| crystal | symmetry | case | measured | functional | bulk modulus K [GPa] |
|---|---|---|---|---|---|
| CaY2CrO6 | R-3 | - | - | MACE-MPA-0 (machine-learned potential) | 107 |
| L12 Pd3Fe | Pm-3m | - | bulk modulus 188 GPa (atomically ordered cubic (Cu3Au type), single crystal, high-pressure single-crystal neutron diffraction) | PET-OMat-S (machine-learned potential) | 145 |
| Na2BaNBr | P4/mmm | using the Na2BaNI cell parameters | - | GGA-PBEsol | 24 |
| ordered Zn2Sn0.5Si0.5O4 | I-4 | - | - | GGA-PBEsol | 116 |
| PbSb | Fm-3m | using the PbBi cell parameters | - | GGA-PBE | 29 |
| HgZnSiSe4 | I-4 | - | - | PET-OMAD-S (machine-learned potential) | 35 |
| cubic calcium difluoride | - | - | bulk modulus 82.7 GPa (cubic, single crystal) | GGA-PBE | 78 |
| Ge3C | P63mc | - | - | GGA-PBE | 84 |
| Fe3PtNi8 | Pmmm | - | - | PET-OMat-S (machine-learned potential) | 163 |
| copper | Fm-3m | - | bulk modulus 139 GPa (99.90% pure) | GGA-PBE | 138 |
| Hg3S2Se | P3m1 | - | - | PET-MAD-S 1.6+D3(BJ) (machine-learned potential) | 53 |
| Na2NiO2 | I4/mmm | - | - | AM05 | 32 |
| L12 NbCo3 | - | - | - | GGA-PBE | 243 |
| zinc-blende Sn0.5Ge0.5 | - | - | - | GGA-PBEsol | 52 |
| ordered Ba0.5Ca0.5GeO3 | P4/mmm | - | - | MACE-MPA-0 (machine-learned potential) | 159 |
| ZnTiMoO6 | Cm | - | - | MACE-MPA-0 (machine-learned potential) | 87 |
| ordered Mg0.2Zn0.8O | C2/m | - | - | rigid-ion Morse (force field) | 186 |
| CdZnO2 | P3m1 | - | - | GGA-PBEsol | 117 |
| strontium tin oxide | Pm-3m | using the SrTiO3 cell parameters | - | WC | 275 |
| LuSH | P4/nmm | - | - | GGA-PBE | 91 |
| CsCl-type LiPd | Pm-3m | - | - | WC | 83 |
| germanium oxide | R32 | - | GeO2 (amorphous): bulk modulus 23.9 GPa | PET-OMat-S (machine-learned potential) | 43 |
| MnVO3 | R-3 | using the MnNiO3 cell parameters | - | SevenNet-0 (machine-learned potential) | 266 |
| GeTeO4 | Cmmm | - | - | MACE-MPA-0 (machine-learned potential) | 164 |